First-principles data

DFT (PBEsol) run on CaCo₂Ge₂ (space group I4/mmm, no. 139) finished: volume = 16 Å³/atom
r2SCAN meta-GGA run on K₂HfS₂F₂ (space group C2/m, no. 12) finished: volume = 21 Å³/atom
r2SCAN meta-GGA run on CaTiO3 (space group R-3), no spin finished: volume = 12 Å³/atom; vs experiment: CaTiO3 (Pnma): volume = 11.18 Å³/atom (298 K, diffraction)
r2SCAN+rVV10 run on MgSbSe2I (space group C2/m) finished: volume = 28 Å³/atom
HSE06 hybrid DFT run on Na₂TiWO₆ (space group P31c, no. 159) finished: volume = 12 Å³/atom
r2SCAN+rVV10 run on Mg2HgTe3 (space group P3m1) finished: volume = 34 Å³/atom
vdW-DF-cx run on AgBr (silver bromide) (space group P4/nmm, no. 129) finished: volume = 25 Å³/atom; vs experiment: AgBr (Fm-3m): volume = 24.04 Å³/atom (diffraction)
r2SCAN+rVV10 run on K₂AgAs (space group Cmcm, no. 63) finished: volume = 29 Å³/atom; vs experiment: K2AgAs (C2221): volume = 29.86 Å³/atom (diffraction)
r2SCAN meta-GGA run on Cu3Cd2Zn (space group R-3m) finished: volume = 15 Å³/atom
r2SCAN+rVV10 run on Y₂MgSbPo₂ (space group P3̄m1, no. 164) finished: volume = 30 Å³/atom
r2SCAN meta-GGA run on Ba₂NbMoO₆ (space group Fm3̄m, no. 225) finished: volume = 14 Å³/atom
r2SCAN meta-GGA run on LiNbMoO₆ (space group R3, no. 146) finished: volume = 12 Å³/atom
r2SCAN meta-GGA run on Er7Tl (space group Fm-3m) finished: volume = 29 Å³/atom
r2SCAN meta-GGA run on Zr₃C₂ (space group P3̄m1, no. 164) finished: volume = 16 Å³/atom
r2SCAN meta-GGA run on Nb3N4 (space group I-4m2) finished: volume = 11 Å³/atom
r2SCAN meta-GGA run on LiOCN (lithium cyanate) (space group R3m, no. 160) finished: volume = 11 Å³/atom
r2SCAN+rVV10 run on Ca₂Pb(TeO₃)₃ (space group P2₁/c, no. 14) finished: volume = 17 Å³/atom
r2SCAN+rVV10 run on Cs₂LiRhCl₆ (space group Fm3̄m, no. 225) finished: volume = 25 Å³/atom
r2SCAN meta-GGA run on SrTiN2 (space group P4/nmm) finished: volume = 14 Å³/atom
r2SCAN meta-GGA run on WTcP2 (space group P-6m2) finished: volume = 14 Å³/atom
r2SCAN+rVV10 run on cubic scandia (space group Ia3̄, no. 206) finished: volume = 12 Å³/atom; vs experiment: volume = 11.96 Å³/atom (diffraction)
r2SCAN+rVV10 run on CuHg₂SbF₆ (space group P3̄1m, no. 162) finished: volume = 15 Å³/atom
r2SCAN+rVV10 run on CsBi(SO₄)₂ (space group R3̄, no. 148) finished: volume = 16 Å³/atom
r2SCAN meta-GGA run on ReCo₂Al₃Ge₂ (space group P1̄, no. 2) finished: volume = 14 Å³/atom
r2SCAN meta-GGA run on KBaTaO₄ (space group I4mm, no. 107) finished: volume = 16 Å³/atom
r2SCAN meta-GGA run on CuAlGe₂As₄ (space group I4̄, no. 82) finished: volume = 22 Å³/atom
r2SCAN meta-GGA run on KLiMoO₄ (lithium potassium molybdate) (space group Cc, no. 9) finished: volume = 17 Å³/atom
r2SCAN meta-GGA run on Pb2YSbO6 (space group C2/c) finished: volume = 14 Å³/atom; vs experiment: volume = 14.33 Å³/atom (300 K, diffraction)
r2SCAN+rVV10 run on Na3PS4 (space group Pmn21) finished: volume = 25 Å³/atom; vs experiment: Na3PS4 (P-421c): volume = 21.44 Å³/atom (300 K, diffraction)
r2SCAN+rVV10 run on RbKO (space group R3̄m, no. 166) finished: volume = 23 Å³/atom
r2SCAN meta-GGA run on MgNbNi₂Sb₂ (space group P4̄m2, no. 115) finished: volume = 18 Å³/atom
HSE06 hybrid DFT run on Li₂Mg₄O₅ (space group P3̄m1, no. 164) finished: volume = 9 Å³/atom